DFT results

Q: What does MS-B86bl give for YTaAs (I4/mmm, tetragonal) (+1.5% equibiaxial strain in (001))?
A: The computed band gap is 0.0 eV.

Q: What does DFT (r2SCAN) give for BaSnF4 (P4/mmm)?
A: The heat of formation is -3.2 eV per atom.

Q: What does MACE-MPA-0 (machine-learned potential) give for Ti2ZnNi3Al2 (P-4m2)?
A: The Hill shear modulus is 54.22 GPa, the Hill Young's modulus E$_{H}$ is 144.9 GPa, the elastic stiffness coefficient c$_{11}$ is 248.0 GPa, the elastic stiffness coefficient c$_{12}$ is 67.67 GPa, the elastic stiffness coefficient c$_{13}$ is 130.0 GPa and the elastic stiffness coefficient c$_{33}$ is 179.0 GPa.

Task: estimate the hybrid DFT (HSE06) result for Ir$_{4}$CuAl$_{3}$ (P4/mmm, tetragonal).
Answer: density of electronic states g(E) within roughly 0.2 eV on either side of the Fermi level 0.204 states/eV per atom

Task: estimate the DFT-PBEsol result for KCaBN$_{2}$ (I-4m2, tetragonal).
Answer: reciprocal of the direction-averaged inverse hole effective mass 3.230 mₑ

Q: What does DFT (r2SCAN) give for Sn$_{4}$STe$_{3}$ (C2/m, monoclinic)?
A: The cell volume per atom is 30 Å³ per atom.

Task: estimate the DFT-PBEsol result for NbPd$_{2}$Pt (P4/mmm, tetragonal).
Answer: bulk modulus B$_{0}$ 241 GPa

Task: estimate the DFT-PBEsol result for Cu$_{3}$In$_{2}$ (P-3m1, trigonal).
Answer: intrinsic resistivity at 300 K 7 μΩ cm

Q: What does DFT (r2SCAN) give for SnCuGe (F-43m, cubic)?
A: The cell volume per atom is 20 Å³ per atom.

Q: What does LAK give for Pt$_{2}$PdGa (Fmmm, orthorhombic)?
A: The computed band gap is 0.0 eV.

Q: What does hybrid DFT (HSE06) give for MgZn$_{2}$O$_{3}$ (I-4m2, tetragonal) (at a pressure of 10 GPa)?
A: The computed band gap is 3.4 eV.
In experiments on MgZn2O3 (alloy, P63mc), the band gap is 3.99 eV (film, optical transmission).

Q: What does optB88-vdW give for Pb$_{3}$GeSe$_{4}$ (R-3m, rhombohedral) (remark: doubtful: it includes the strain energy of another functional's geometry)?
A: The heat of formation is -0.5 eV per atom.

Q: What does DFT (r2SCAN) give for CoAu$_{3}$ (R-3m, rhombohedral)?
A: The D$_{calc}$ is 16.59 g/cm3, the mean NN distance is 2.727 Å, the lattice parameter a is 2.840 Å, the unit cell dimension c is 27.92 Å and the average of the 12 shortest interatomic distances from the Au site is 2.871 Å.

Task: estimate the rVV10 result for PtS$_{2}$Cl$_{6}$ (P-1, triclinic) (at a pressure of 4 GPa).
Answer: cell volume per atom 22 Å³ per atom

Q: What does DFT (LDA) give for Pb$_{2}$HgO$_{2}$I$_{2}$ (C2/m, monoclinic)?
A: The lowest zone-centre optic mode frequency (negative when imaginary) is 46.68 1/cm.

Task: estimate the DFT (r2SCAN) result for V2Nb4C3 (P-3m1).
Answer: cell volume per atom 13 Å³ per atom